First-principles data

r2SCAN+U run on wolframite-type MoNiO4 finished: cell volume per atom = 10.6 Å^3/atom
r2SCAN run on Co5Pt6Si (space group P-3m1) finished: cell volume per atom = 13.5 Å^3/atom
r2SCAN run on AuSbTe (space group P3m1, #156) finished: cell volume per atom = 25.7 Å^3/atom
r2SCAN run on Mo4SiB2 (space group Cmmm, #65) finished: cell volume per atom = 12.1 Å^3/atom
HSE06+D3 run on SnCaTe2 (space group P-3m1, #164) finished: cell volume per atom = 31.0 Å^3/atom
r2SCAN run on Mg3Lu2O6 (space group Cmc21, #36) finished: cell volume per atom = 11.1 Å^3/atom
r2SCAN run on ordered Ba1.5Sr1.5GaN3 (space group P-6, #174) finished: cell volume per atom = 21.2 Å^3/atom
r2SCAN run on Dy3SbO6 (space group I213) finished: cell volume per atom = 15.1 Å^3/atom
r2SCANh run on Al11Cu6Ag6TlS24 (space group P1, #1) finished: cell volume per atom = 20.1 Å^3/atom
r2SCAN run on NbTiAlO6 (space group I4, #79) finished: cell volume per atom = 12.8 Å^3/atom
PBEsol run on MgB2C2 (space group P-31m, #162) finished: cell volume per atom = 9.4 Å^3/atom
r2SCAN run on V4SnO12 (space group C2, #5) finished: cell volume per atom = 14.8 Å^3/atom
r2SCAN run on Ba3Pd8Hg (space group R3m) finished: cell volume per atom = 21.0 Å^3/atom
r2SCAN+rVV10 run on ZnHg2BaTe4 (space group I-42m, #121) finished: cell volume per atom = 32.5 Å^3/atom
r2SCAN+U run on CoZr4As6O24 (space group Pc, #7) finished: cell volume per atom = 15.6 Å^3/atom
r2SCAN run on TiFeN2 (space group P4/mmm, #123) finished: cell volume per atom = 9.4 Å^3/atom
r2SCAN run on Y5Ta2O12 (space group C2/m) finished: cell volume per atom = 13.4 Å^3/atom
r2SCAN+rVV10 run on Sn5MnO12 (space group Pmmm, #47) finished: cell volume per atom = 11.6 Å^3/atom
r2SCANh run on ReNbTa4La3Rb3O21 (space group P1, #1) finished: cell volume per atom = 15.2 Å^3/atom
HSE06+D3 run on InCd2AgSe4 (space group I-42m, #121) finished: cell volume per atom = 27.3 Å^3/atom
r2SCAN run on La6Rh5 (space group P-31c) finished: cell volume per atom = 27.0 Å^3/atom
r2SCAN+rVV10 run on Na6AlB29N26H18 (space group P3, #143) finished: cell volume per atom = 9.8 Å^3/atom
r2SCAN run on Ga4ZnCd2Cu4Na (space group P4/mbm, #127) finished: cell volume per atom = 15.8 Å^3/atom
r2SCAN run on SnBeLiPN4 (space group Pc, #7) finished: cell volume per atom = 10.1 Å^3/atom
r2SCAN+rVV10 run on NbAcO4 (space group I41/a, #88) finished: cell volume per atom = 15.1 Å^3/atom
r2SCAN run on ZnNi2Si3 (space group P-4m2, #115), spin polarisation off finished: cell volume per atom = 13.2 Å^3/atom
r2SCAN run on AgPb2Nb3O10 (space group Imm2) finished: cell volume per atom = 14.0 Å^3/atom
r2SCAN+rVV10 run on PbI2 (space group Cccm, #66) finished: cell volume per atom = 43.2 Å^3/atom [observed: PbI2 (R-3m): volume 41.84 Å³/atom (diffraction)]
HSE06 run on SrTiSiO5 (space group P212121) finished: cell volume per atom = 13.2 Å^3/atom
r2SCAN+rVV10 run on AcO (space group R3m, #160) finished: cell volume per atom = 23.0 Å^3/atom
r2SCAN+U run on VMnCuO4 (space group Cmcm, #63) finished: cell volume per atom = 11.6 Å^3/atom [observed: volume 11.67 Å³/atom (293 K, diffraction)]
r2SCAN run on La2SiSb (space group Cmcm, #63) finished: cell volume per atom = 31.3 Å^3/atom